DFT results

## CaHgO2 (space group R-3m)
HSE results
calculated energy band gap: 3.88 eV

## strontium peroxide (space group Cmcm), +2.25% [001] uniaxial strain
r²SCAN results
energy difference ΔE with respect to the unstrained lattice: 3.934 meV per atom
tension-positive uniaxial stress: 3.120 GPa

## HfSnS4 (space group P3m1), -1.5% biaxial strain in the (0001) plane
vdW-DF-C09 results
calculated energy band gap: 0.91 eV

## Ti3Ir2AuGa2Al (space group Amm2)
SevenNet-0 (machine-learned potential) results
ΔEf: -0.73 eV per atom

## ordered Ba0.5Sr0.5Mg2As2 (space group C2/m)
HSE results
remark: doubtful: it includes the strain energy of another functional's geometry
energy of mixing ΔE_mix (reference states: BaMg2As2 and SrMg2As2, both in space group P-3m1): 5.248 meV per atom

## ordered Sn0.5Si0.5O2 (space group Cmmm), (001) biaxial strain, ε = -3%
rigid-ion Morse (force field) results
energy difference ΔE with respect to the unstrained lattice: 29.37 meV per atom
mean in-plane stress (negative in compression): -16.06 GPa

## Fr2AgBiBr6 (space group Fm-3m)
HSE results
calculated energy band gap: 2.19 eV

## HP1-silicon disulfide, +1.6% [010] uniaxial strain
PET-OMat-S+D3(BJ) (machine-learned potential) results
remark: without LO-TO splitting
ω_max(Γ): 593 1/cm
experiment: unstrained SiS2 (bulk chain structure of edge-sharing tetrahedra, Ibam): highest zone-centre phonon = 630 cm⁻¹ (Raman)